Computed values

1. SnTe<sub>2</sub> in Fd-3m, -3% equibiaxial strain in (001): LDA mean atomic volume 29.1 Å³/atom
2. AuC<sub>6</sub> in P6/mmm: GFN1-xTB (tight binding) (remark: doubtful: it relaxed to a cell whose proportions differ from the given one's by over 8%) mean atomic volume 13.7 Å³/atom
3. SnReSe4 in P-3m1: PBE+D3(BJ) mean atomic volume 22.2 Å³/atom
4. cubic BaSnO<sub>3</sub> in Pm-3m: PBEsol mean atomic volume 14.7 Å³/atom [observed: volume 13.87 Å³/atom (diffraction)]
5. Sr<sub>2</sub>CaTi<sub>3</sub>O<sub>9</sub> in Cmmm, uniaxial strain ∥ [010]: -2%: LDA mean atomic volume 11.3 Å³/atom
6. YNi<sub>2</sub>B<sub>2</sub>C in I4/mmm: RPBE mean atomic volume 11.2 Å³/atom
7. LaRu<sub>3</sub>Si<sub>2</sub> in P6/mmm, uniaxial strain ∥ [0001]: +3%: MACE-MPA-0 (machine-learned potential) mean atomic volume 17.0 Å³/atom [observed: unstrained LaRu3Si2 (P63/m): volume 16.55 Å³/atom (diffraction)]
8. MgGeSi<sub>2</sub>N<sub>4</sub> in I-4, at 16 GPa: r2SCAN mean atomic volume 10.4 Å³/atom
9. Co<sub>4</sub>HfZrSi<sub>4</sub> in P4/mmm, uniaxial strain ∥ [110]: +1.2%: PBEsol mean atomic volume 13.1 Å³/atom
10. WCrO<sub>6</sub> in P4cc, at 2.5 GPa: PBEsol mean atomic volume 12.0 Å³/atom
11. YScAuGa in P-43m, at 6 GPa: PET-MAD-S 1.6 (machine-learned potential) mean atomic volume 19.7 Å³/atom
12. spinel FeCo<sub>2</sub>O<sub>4</sub>: PET-OMat-S (machine-learned potential) mean atomic volume 10.0 Å³/atom